HSE06+D3 run on xenon in #194 finished: volume = 72.2 Å³/atom
HSE06 run on Na2HgSnS2Te2 in #42, +1.5% [001] uniaxial strain finished: volume = 32.6 Å³/atom
r2SCAN run on La3Ni2S6 in #139, (001)-plane biaxial strain: +1.2% finished: volume = 22.3 Å³/atom
SevenNet-l3i5 (machine-learned potential) run on Mn6Co7 in #166 finished: volume = 11.2 Å³/atom
r2SCAN+D3(BJ) run on C18H10Cl2 in #2, under an applied pressure of 4 GPa finished: volume = 8.7 Å³/atom [measured: C18H10Cl2 (P-1) at ambient pressure: volume = 10.80 Å³/atom (293 K, diffraction)]
r2SCAN run on Zr2Ti2Ru3N7 in #160, (0001)-plane biaxial strain: -1% finished: volume = 10.3 Å³/atom
PBEsol run on K2Ga2As3 in P21/c, +0.75% uniaxial strain along [100] finished: volume = 25.8 Å³/atom [measured: unstrained K2Ga2As3 (P21/c): volume = 25.95 Å³/atom (diffraction)]
PET-OMAD-S (machine-learned potential) run on LiGaSnSe4 in #5 finished: volume = 25.6 Å³/atom
MS-B86bl run on tantalum diarsenide in #12, (001)-plane biaxial strain: +2% finished: volume = 18.4 Å³/atom
r2SCAN run on ordered Cr2FeAl0.5Ga0.5 in #59, (010)-plane biaxial strain: -3% finished: volume = 10.9 Å³/atom
SevenNet-l3i5+D3(BJ) (machine-learned potential) run on In6GaP7 in #146 finished: volume = 24.7 Å³/atom
PBEsol run on TiCu3Al2 in #194 finished: volume = 13.4 Å³/atom
HSE06+D3 run on HgO in P3221 finished: volume = 17.3 Å³/atom [measured: HgO (Imm2): volume = 16.13 Å³/atom (diffraction)]
r2SCAN+D3(BJ) run on ordered SnSSe0.25Te0.75 in #156, (0001)-plane biaxial strain: +1% finished: volume = 27.1 Å³/atom
PBEsol run on BaZn2As2 in #164 finished: volume = 23.4 Å³/atom [measured: BaZn2As2 (Pnma): volume = 23.19 Å³/atom (diffraction)]
GFN1-xTB (tight binding) run on Cu8Ge in #139, under an applied pressure of 20 GPa finished: volume = 11.9 Å³/atom